Compound; Symmetry; Case; Functional; Remark; Result; measured
In7GaP4As4; R3m; -; r²SCAN; -; "calculated largest spacing between adjacent energy levels near the Fermi level 0.286 eV; calculated E_gap (HOMO-LUMO) 0.286 eV"; -
orthorhombic CaMnOS; Cmc21; neutral Mn self-interstitial (Mn_{i}), 32-atom simulation cell; DD-r²SCANH; not the ground state; "calculated largest spacing between adjacent energy levels near the Fermi level 1.444 eV; calculated E_gap (HOMO-LUMO) 1.444 eV; M_tot per cell 43 Bohr magnetons; largest on-site spin moment 4.212 Bohr magnetons"; -
In6GaAlN8; Cm; -; HSE; -; "calculated largest spacing between adjacent energy levels near the Fermi level 1.270 eV; calculated E_gap (HOMO-LUMO) 1.270 eV"; -
monoclinic CaMg5Se6; C2/m; neutral Ca-on-Mg antisite (Ca_{Mg}) (site 2 of 3), 36-atom simulation cell; DD-PBE0; -; "calculated largest spacing between adjacent energy levels near the Fermi level 3.422 eV; calculated E_gap (HOMO-LUMO) 3.422 eV"; -
rhombohedral HgZnSeTe; R3m; In-for-Hg substitution (In_{Hg}) (next to 3 Se and 1 Te), 1 out of 8; HSE; -; "calculated largest spacing between adjacent energy levels near the Fermi level 0.406 eV; calculated E_gap (HOMO-LUMO) 0.000 eV"; -
rhombohedral Mg2Cd2S3Se; R3m; neutral missing S atom (v_{S}) (site 1 of 3), 32-atom simulation cell; r²SCAN; -; "calculated largest spacing between adjacent energy levels near the Fermi level 1.764 eV; calculated E_gap (HOMO-LUMO) 1.764 eV"; -
rhombohedral Ga4Al2PAs5; R3; Bi-for-As substitution (Bi_{As}) (site 2 of 3), 1 out of 20; HISS+SOC; -; "calculated largest spacing between adjacent energy levels near the Fermi level 1.763 eV; calculated E_gap (HOMO-LUMO) 1.763 eV"; -
monoclinic CaAlSiO4F; C2/c; -; Hartree-Fock; -; "calculated largest spacing between adjacent energy levels near the Fermi level 16.07 eV; calculated E_gap (HOMO-LUMO) 16.07 eV"; -
orthorhombic Ra2MgSb2; Ibam; -; HSE; -; "calculated largest spacing between adjacent energy levels near the Fermi level 1.304 eV; calculated E_gap (HOMO-LUMO) 1.304 eV"; -
rhombohedral Mg2InCr3S8; R-3m; P-for-S substitution (P_{S}) (next to 3 Cr and 1 Mg), 1 out of 16; r²SCAN; not the ground state; "calculated largest spacing between adjacent energy levels near the Fermi level 1.164 eV; calculated E_gap (HOMO-LUMO) 0.000 eV"; -
rhombohedral Sr3ZnPtO6; R-3c; -; HSE; -; "calculated largest spacing between adjacent energy levels near the Fermi level 4.338 eV; calculated E_gap (HOMO-LUMO) 4.338 eV"; -
rhombohedral ZnBi2MnO6; R3; neutral Zn-on-Bi antisite (Zn_{Bi}) (site 1 of 2), 30-atom simulation cell; GW (G₀W₀@r²SCAN); -; "calculated largest spacing between adjacent energy levels near the Fermi level 1.093 eV; calculated E_gap (HOMO-LUMO) 1.093 eV"; -
triclinic Cd3Zn4Te7; P1; -; DFT-LDA; -; "calculated largest spacing between adjacent energy levels near the Fermi level 0.772 eV; calculated E_gap (HOMO-LUMO) 0.772 eV"; -
hexagonal InGaS3; P61; Sn-for-In substitution (Sn_{In}), 1 out of 6; DD-r²SCANH; -; "calculated largest spacing between adjacent energy levels near the Fermi level 1.522 eV; calculated E_gap (HOMO-LUMO) 1.203 eV; M_tot per cell 1 Bohr magnetons; largest on-site spin moment 0.227 Bohr magnetons"; undoped InGaS3 (P61): band gap = 2.73 eV (imaging spectroscopic ellipsometry)
GaB2NAs2; P3m1; -; HSE12s; -; "calculated largest spacing between adjacent energy levels near the Fermi level 0.896 eV; calculated E_gap (HOMO-LUMO) 0.896 eV"; -
Ga2AlN3; P3m1; C substituting for N (site 2 of 6), 16.7% C; HSE; doubtful; "calculated largest spacing between adjacent energy levels near the Fermi level 1.338 eV; M_tot per cell 0.000 Bohr magnetons; largest on-site spin moment 0.000 Bohr magnetons"; Ga2AlN3 (alloy, P63mc): band gap = 4.09 eV (film, photoluminescence peak)
monoclinic MgCd7Te8; Cm; As-for-Te substitution (As_{Te}) (site 3 of 8), 1 out of 24; HSE; -; "calculated largest spacing between adjacent energy levels near the Fermi level 1.506 eV; calculated E_gap (HOMO-LUMO) 0.000 eV"; -
triclinic K3ReC4N4O2; P-1; neutral missing C atom (v_{C}) (site 2 of 2), 28-atom simulation cell; r²SCAN; -; "calculated largest spacing between adjacent energy levels near the Fermi level 2.677 eV; calculated E_gap (HOMO-LUMO) 2.677 eV"; -
monoclinic InVO4; C2/m; -; GW (G₀W₀@r²SCAN); -; "calculated largest spacing between adjacent energy levels near the Fermi level 5.211 eV; calculated E_gap (HOMO-LUMO) 5.211 eV"; -
orthorhombic Ga5Al2As3Sb4; Imm2; In-for-Ga substitution (In_{Ga}) (next to 3 As and 1 Sb), 1 out of 10; HSE; -; "calculated largest spacing between adjacent energy levels near the Fermi level 0.701 eV; calculated E_gap (HOMO-LUMO) 0.701 eV"; -
Na2Li2ZrO4; C2/m; neutral Li interstitial, 27-atom cell; GGA-PBEsol; doubtful: two programs disagree under PBEsol; calculated largest spacing between adjacent energy levels near the Fermi level 2.708 eV; -
monoclinic Ga4AlAsSb4; Cm; neutral Sb-on-Ga antisite (Sb_{Ga}) (site 2 of 4), 30-atom simulation cell; GW (G₀W₀@HSE06); doubtful: the k-points may have missed a band edge, or a crossing of bands; "calculated largest spacing between adjacent energy levels near the Fermi level 0.508 eV; calculated E_gap (HOMO-LUMO) 0.508 eV"; -
wadsleyite-type Zn2SiO4; -; Cu-for-Si substitution (Cu_{Si}), 1 out of 4; HSE; -; "calculated largest spacing between adjacent energy levels near the Fermi level 2.496 eV; calculated E_gap (HOMO-LUMO) 0.000 eV; M_tot per cell 3 Bohr magnetons; largest on-site spin moment 0.963 Bohr magnetons"; undoped Zn2SiO4 (willemite, R-3): band gap = 5.4 eV
hexagonal Ba3SrTa2O9; P63/m; neutral Sr-on-Ta antisite (Sr_{Ta}), 30-atom simulation cell; HSE; doubtful: the cell, or its vacuum, may be too small for this result; "calculated largest spacing between adjacent energy levels near the Fermi level 2.322 eV; calculated E_gap (HOMO-LUMO) 1.584 eV"; -